Simulation summary

r²SCAN run on SnNi₂Er (P6₃/mmc, hexagonal) finished: volume per atom = 17.1 Å3/atom
r²SCAN+rVV10 run on Pt₃K₂ (P3̄m1, trigonal) finished: volume per atom = 34.9 Å3/atom
r²SCAN run on ThRuGe2 (P21/m) finished: volume per atom = 20.0 Å3/atom
r²SCAN run on RhSbTe (P2₁3, cubic) finished: volume per atom = 22.4 Å3/atom
r²SCAN run on Li₃Cs₄F₇ (P321, trigonal) finished: volume per atom = 23.2 Å3/atom
r²SCAN run on Sr₃Li₃Si₂P₂ (R3m, rhombohedral) finished: volume per atom = 22.3 Å3/atom
r²SCAN+rVV10 run on AlScO₃ (R3m, rhombohedral) finished: volume per atom = 10.3 Å3/atom; vs measured: AlScO3 (Pnma): volume = 9.30 Å³/atom (283 K, diffraction)
r²SCAN+rVV10 run on hexagonal K₃Sb finished: volume per atom = 42.0 Å3/atom; vs measured: volume = 42.02 Å³/atom (diffraction)
r²SCAN run on Al₃CoO₆ (Pc, monoclinic) finished: volume per atom = 8.5 Å3/atom
r²SCAN run on UTl₂O₄ (Cmce, orthorhombic) finished: volume per atom = 19.5 Å3/atom
r²SCAN+rVV10 run on SrCl2 (P4/nmm) finished: volume per atom = 26.2 Å3/atom; vs measured: SrCl2 (Fm-3m): volume = 28.23 Å³/atom (diffraction)
r²SCAN+rVV10 run on Sn₂CoLa (Cmcm, orthorhombic) finished: volume per atom = 23.1 Å3/atom